crystal, space group, experiment, theory, result
orthorhombic Li₃Mg₂NbO₆, "Fddd, No. 70", -, HSE, computed least direct gap 5.38 eV; computed band gap with spin-orbit coupling 5.37 eV; density 3.87 g/cm³; energy above competing phases -3 meV/atom
monoclinic O₁₃Sr₃Ta₄, "P2₁, No. 4", -, HSE, computed least direct gap 4.45 eV
orthorhombic CdCs₂Mg₂S₄, "Ibam, No. 72", -, HSE, computed least direct gap 3.97 eV
orthorhombic BiInLa₂O₇, "Imma, No. 74", -, HSE, computed least direct gap 2.15 eV; computed band gap with spin-orbit coupling 2.18 eV
tetragonal Ga₂H₄P₄Zn, "I4̄, No. 82", -, HSE, computed least direct gap 3.20 eV; density 3.03 g/cm³
tetragonal CuFe₃O₁₁Sr₄Y, "I4mm, No. 107", -, HSE, computed least direct gap 2.62 eV
orthorhombic As₂K₃La, "Ibam, No. 72", -, HSE, computed least direct gap 1.49 eV; computed band gap with spin-orbit coupling 1.37 eV
monoclinic Cu₂K₂PtS₄, "C2/m, No. 12", -, HSE, computed least direct gap 0.71 eV; computed band gap with spin-orbit coupling 0.37 eV
Be2TeSe, Cmmm, -, HSE, computed least direct gap 3.27 eV
hexagonal FMn₂O₁₂Pb₃V₃, "P6₃/m, No. 176", -, HSE, computed least direct gap 4.12 eV
rhombohedral AcN₃W, "R3c, No. 161", -, HSE, computed least direct gap 1.84 eV
hexagonal Ba₃Ir₂O₉, "P6₃/mmc, No. 194", -, HSE, computed least direct gap 2.04 eV
orthorhombic ordered Ga₀.₅Al₀.₅N, "Pmc2₁, No. 26", -, HSE, computed least direct gap 4.38 eV; computed band gap with spin-orbit coupling 4.38 eV; density 4.76 g/cm³; energy above competing phases 3 meV/atom
PbMgTeO6, P42nm, -, HSE, computed least direct gap 1.99 eV
tetragonal Bi₂O₄TeTh, "P4/mmm, No. 123", -, HSE, computed least direct gap 1.31 eV
tetragonal BaN₂Zr, "P4/nmm, No. 129", "smallest direct gap = 1.99 eV (298 K, diffuse reflectance), band gap = 1.97 eV (polycrystal, optical absorption edge)", r2SCANh, computed least direct gap 2.10 eV; computed band gap with spin-orbit coupling 2.05 eV; density 5.86 g/cm³; energy above competing phases -139 meV/atom